Formula  Space group  Method  Average volume per atom [A^3/atom]  measured
CsBa2US5  Immm, #71  r2SCAN+rVV10  32.4  -
Sr2YGaTe5  Cmc21, #36  r2SCAN+rVV10  33.0  -
LaZnIn  P63/mmc  DFT (r2SCAN)  26.1  -
Cs2LiCrO4  Cc  r2SCAN+U  18.7  -
NbMn2P12  C2/c, #15  DFT (r2SCAN)  14.9  -
Nb4Ir5Sb5  I-4, #82  DFT (r2SCAN)  21.1  -
ScCu2In  P63/mmc  DFT (r2SCAN)  16.8  ScCu2In (Fm-3m): volume = 16.09 Å³/atom (diffraction)
SrCaPtAl  R3m, #160  r2SCAN+rVV10  31.2  -
Fr3Bi2Cl9  P-3m1  r2SCAN+rVV10  33.8  -
Ba4In2F  I4/mmm, #139  DFT (r2SCAN)  39.6  -
Ca2CuZn6  P-3m1  DFT (r2SCAN)  17.9  -
Sc5Cu4Au  P4/mmm  DFT (r2SCAN)  17.4  -
Sc10Ga3As3  P-62m, #189  DFT (r2SCAN)  20.1  -
NbPdPt6  Fmmm, #69  DFT (r2SCAN)  15.4  -
LiUBr2Cl4  C2, #5  r2SCAN+rVV10  27.7  -
RbAg2AsS4  I-42m, #121  r2SCAN+rVV10  23.8  -